DFT results

Compound	Space group	System	experiment	Method	Remark	Result
SnPtS$_{2}$Te$_{2}$	-	freestanding sheet	-	r2SCAN	-	calculated E$_{g}$ 0.22 eV
GaAlAs$_{2}$	P3m1	lattice parameters set to GaAlP$_{2}$ values	-	PBE	-	hole eff. mass (directional harmonic avg.) 0.228 m_0
AlGaB2N4	P-42m	-	-	PBEsol	-	Debye temperature from elastic constants 1044 K
21R-SiC	R3m	+1.5% biaxial strain in the (11-20) plane, other dimensions held	-	LDA	-	avg. NN distance r$_{NN}$ 1.892 Å; minimum first-shell coordination distance d$_{min}$ of Si 1.891 Å; longest Si–X distance (X = first-shell neighbor) 1.912 Å
Mg$_{2}$HgSTe$_{2}$	P3m1	-	-	PET-MAD-S 1.6 (machine-learned potential)	-	Voigt–Reuss–Hill shear modulus 15.04 GPa; isotropic Young's modulus in the Voigt–Reuss–Hill (VRH) scheme 40.26 GPa; stiffness matrix element C11 65.35 GPa; stiffness matrix element C12 30.57 GPa; stiffness matrix element C13 27.13 GPa; stiffness matrix element C33 74.09 GPa
SiSbBr	P3m1	lattice parameters set to SiSbI values	-	LDA	-	calculated E$_{g}$ 0.00 eV
TiSi$_{2}$O$_{6}$	C2	+2% [010] uniaxial strain, lateral dimensions fixed	-	LAK	-	hole eff. mass (directional harmonic avg.) 2.810 m_0; strain energy per atom 0.634 meV per atom; uniaxial stress (tension positive) 1.288 GPa
LiZnN	P4$_{2}$/mmc	-	-	LDA	doubtful: it includes the strain energy of another functional's geometry	energy relative to the ordered F-43m structure 125.7 meV per atom
GaAlSb2	F-43m	-	-	LDA	doubtful: the gap is so narrow that the bands may be inverted	hole eff. mass (directional harmonic avg.) 0.072 m_0
KCdSb	P4/nmm	(001) plane strained biaxially by -2%	-	r2SCAN	-	cell volume per atom 31.4 Å³/atom
SiS$_{2}$	-	freestanding sheet	-	PBEsol	-	avg. NN distance r$_{NN}$ 2.155 Å; distance between the outermost atomic planes 2.714 Å; unit cell dimension a 3.349 Å; mean bond length between the Si site and its 4 nearest neighbours 2.155 Å
RbV$_{3}$NbO$_{9}$	Pmn2$_{1}$	-	-	PBE+U	-	formation energy per atom -2.62 eV/atom
CsAg3O2	P-3m1	-	-	HSE06+D3(BJ)	-	calculated E$_{g}$ 2.55 eV
CdZnSiO$_{4}$	Pmc2$_{1}$	4 GPa	-	WC	-	cell volume per atom 9.8 Å³/atom
CoAuSn$_{8}$	C222	-2% [100] uniaxial strain	-	SevenNet-0 (machine-learned potential)	-	strain energy per atom 0.973 meV per atom; uniaxial stress (tension positive) -0.632 GPa
LaAlTa$_{2}$S$_{8}$	Cm	-	-	r2SCAN+rVV10	-	cell volume per atom 23.4 Å³/atom
Nb$_{6}$AlSiC$_{4}$	P-6m2	-	-	WC	-	cell volume per atom 13.1 Å³/atom
SiGe	R-3m	(0001) plane strained biaxially by -1%	-	PBE	-	strain perpendicular to the (0001) plane 0.383 %
AuAgZn$_{6}$	R-3m	7.5 GPa	-	PBE	-	DOS near E$_{F}$ (about ±0.2 eV) 0.190 states/eV per atom
Pb$_{3}$ZrTi$_{2}$O$_{9}$	Pm	-	-	PBE	-	unit cell dimension a 6.082 Å; b 3.948 Å; lattice parameter c 9.117 Å; D$_{calc}$ 7.337 g/cm³; avg. NN distance r$_{NN}$ 2.021 Å; β (conventional cell) 99.97 degrees
Co$_{2}$HfSi$_{2}$	I4/mmm	(001) plane strained biaxially by -2.4%	-	PBEsol	-	unit cell dimension a 3.600 Å; lattice parameter c 9.697 Å; D$_{calc}$ 9.313 g/cm³; avg. NN distance r$_{NN}$ 2.319 Å; minimum first-shell coordination distance d$_{min}$ of Hf 2.798 Å; longest Hf–X distance (X = first-shell neighbor) 3.020 Å
WMo$_{3}$S$_{8}$	Imm2	-	-	r2SCAN+rVV10	doubtful	conduction-band effective mass 0.56 m_0
fcc Al	-	-	bulk modulus = 70 GPa (typical value)	SevenNet-l3i5 (machine-learned potential)	-	bulk modulus B 76 GPa
GeHfO$_{4}$	P6$_{3}$mc	-	-	PBEsol	-	average electronic part of the relative permittivity 2.319; zero-frequency electronic refractive index (directional average) 1.523; optical birefringence (extraordinary minus ordinary) 0.002
MoW2	Fmmm	on the lattice of TaW2	-	PW91	-	DOS near E$_{F}$ (about ±0.2 eV) 0.507 states/eV per atom; mean Fermi velocity ⟨v$_{F}$⟩ 7.523 10⁵ m/s
Cs2AgSbCl6 double perovskite	Fm-3m	-	-	PBE	-	conduction-band effective mass 0.36 m_0
ReMo$_{3}$S$_{4}$Se$_{4}$	Pm	-	-	PBE	doubtful: it includes the strain energy of another functional's geometry	formation energy per atom -0.62 eV/atom
Fe$_{6}$CoMnNi$_{2}$	P4mm	-	-	MACE-MPA-0 (machine-learned potential)	-	frequency of the lowest Γ-point optical mode (negative values denote imaginary frequencies) 63.52 cm^-1
PbSnTe2	R-3m	-	-	PBE	-	cell volume per atom 34.2 Å³/atom
KNbH$_{3}$	Pm-3m	(111) plane strained biaxially by +1%	-	PET-OMAD-S (machine-learned potential)	-	frequency of the lowest Γ-point optical mode (negative values denote imaginary frequencies) 81.82 cm^-1
hcp Ir	P63/mmc	at 15 GPa	Ir (Fm-3m) at ambient pressure: volume = 14.15 Å³/atom (diffraction)	MEAM (force field)	-	cell volume per atom 13.7 Å³/atom
Ru$_{3}$Ni	P-6m2	(0001) plane strained biaxially by +2%	-	PBE	-	strain perpendicular to the (0001) plane -1.172 %